Computed values

Formula & Space group & System & Method & Remark & Result & expt. \\
\hline
H-type La2Si2O7 & P-1 & Y substituting for La (site 1 of 4), 1 in 8 & HSE & - & calculated widest gap near the Fermi level 6.694 eV; calculated gap between filled and empty levels 6.694 eV & - \\
In$_{3}$ScSe$_{6}$Y$_{2}$ & No. 12 & Y-site Ca, site fraction 1/6 & GGA-PBEsol & - & lattice constant a 6.964 Å; lattice constant b 12.03 Å; lattice constant c 7.797 Å; mean distance from the doped site to its 6 nearest neighbours 2.908 Å; change in volume per atom -0.863 % & - \\
CaMgIn & Pnma & (001) surface, 17.5 Å film & MACE-MPA-0 (machine-learned potential) & - & surface energy 0.70 J/m² & - \\
Ti6Ga2P & P-62m & Al substituting for Ga, 1 in 6 & r²SCAN & - & density of states within about 0.4 eV of the Fermi level 0.864 states/eV per atom & - \\
NiRu$_{3}$ & No. 187 & - & optB86b-vdW & - & calculated band gap 0.00 eV & - \\
HfTiSe3Te & Pm & - & rVV10 & - & density of states within about 0.4 eV of the Fermi level 0.356 states/eV per atom & - \\
Ca3Pd2Au7 & C2/m & (100) surface, 13.5 Å film & HSE & - & calculated band gap 0.00 eV & - \\
Ga$_{2}$In$_{3}$Mg$_{4}$ & No. 12 & neutral vacancy on the In sublattice (next to 3 Ga, 2 In and 7 Mg), 36-atom supercell & r²SCAN & - & mean outward shift of the defect site's first shell of neighbours -0.083 Å; largest shift of a host atom 0.285 Å & - \\
KNaCu2Te2 & P-3m1 & - & GGA-PBEsol & - & mean electron mass 0.09 electron masses & - \\
Cu$_{2}$La$_{2}$O$_{5}$ & No. 55 & La-site Ba, site fraction 1/8 & GGA-PBEsol & - & density of states within about 0.4 eV of the Fermi level 0.239 states/eV per atom & - \\
trinickel boride (Ni$_{3}$B) & No. 82 & - & SevenNet-0 (machine-learned potential) & - & volume 9.3 Å³ per atom & Ni3B (Pnma): volume 9.48 Å³/atom (293 K, diffraction) \\
(110)-oriented CrFeSi surface & No. 216 & thickness t = 13.1 Å & HSE & doubtful & work function 4.43 eV & - \\
SrCaI4 & P2/m & Te substituting for I (next to 1 Ca and 2 Sr), 1 in 16 & PET-OMat-S (machine-learned potential) & doubtful: it includes the strain energy of another functional's geometry & substitution energy 2.21 eV & - \\
ordered GaP$_{0.8}$As$_{0.2}$ & No. 119 & - & MACE-MPA-0 (machine-learned potential) & - & bulk modulus 79 GPa & - \\
K2Li2SeTe & P4mm & Sb substituting for Te, 1 in 4 & r²SCAN & - & lattice constant a 4.647 Å; lattice constant c 7.605 Å; mean distance from the doped site to its 4 nearest neighbours 2.872 Å; change in volume per atom 0.624 % & - \\
Y4MnGe8 & Pmm2 & neutral manganese antisite on the germanium site (Mn_{Ge}) (site 2 of 8), 26 atoms per supercell & r²SCAN & doubtful & density of states within about 0.4 eV of the Fermi level 0.434 states/eV per atom; spin polarisation near the Fermi level -6.12 %; net spin moment of the cell 3.725 μB; largest spin moment on one atom 3.465 μB & - \\